| crystal | space group | experiment | functional | V/N [Å^3/atom] |
|---|---|---|---|---|
| In2AsSe | P4/mmm, No. 123 | - | r2SCAN+rVV10 | 23.4 |
| V3O7(OH) | P21/m | - | r2SCAN+rVV10 | 10.9 |
| HoAu4 | I4/m | volume 18.48 Å³/atom (diffraction) | DFT (r2SCAN) | 18.9 |
| ordered MgTe0.8S0.2 | I-4, No. 82 | - | r2SCAN+rVV10 | 30.9 |
| Y3InO6 | R-3, No. 148 | - | hybrid DFT (HSE06) | 14.4 |
| ZrIrAl5 | P4/mmm, No. 123 | - | DFT (r2SCAN) | 16.9 |
| La3AuSi3 | Imm2 | - | DFT (PBEsol) | 24.0 |
| Ba4NiRe2O12 | R3m, No. 160 | - | DFT (r2SCAN) | 14.2 |